At the DFT-PBEsol level, θ-alumina (C2/m) (-4.5% biaxial strain in the (001) plane) shows a lattice constant a of 11.28 Å, a lattice constant b of 2.788 Å, a lattice constant c of 5.860 Å, a density of 3.800 g/cm³, a mean distance to the nearest neighbour of 1.784 Å and a shortest distance from Al to its first shell of neighbours of 1.746 Å. Measurements on Al2O3 (C2/m) find a = 11.86, c = 5.63 Å (powder, X-ray diffraction, on the paper's own axes). Measurements on unstrained Al2O3 (θ, C2/m) find a density of 3.56 g/cm³ (293 K).
At the PBE+D3(BJ) level, SnGeS<sub>4</sub> (Cmmm) shows a theoretical band gap of 0.0 eV.
According to revTPSS, B2 TiCu has a net magnetic moment of 0.5 μB/atom.
According to HSE06@PBE, smithsonite (ZnCO3) (R-3c) has a theoretical band gap of 5.6 eV.
According to PBE+D3(BJ), CuSnO2 (P4mm) has a volume of 15 Å³/atom.
According to WC, rhombohedral LaFeO3 (R-3c) (spins alternating (0001) planes) has a largest spin moment on one atom of 3.670 μB. In the lab, LaFeO3 (Pnma) shows an ordered moment of 4.6 μB (for Fe).
According to RPBE, rocksalt zirconium nitride (Fm-3m) (+1% biaxial strain in the (001) plane) has a volume of 12 Å³/atom. Measurements on unstrained ZrN (Fm-3m) find a volume of 11.99 Å³/atom (diffraction).
According to DFT-PBEsol, a sheet of VO2 has a work function of 7.7 eV.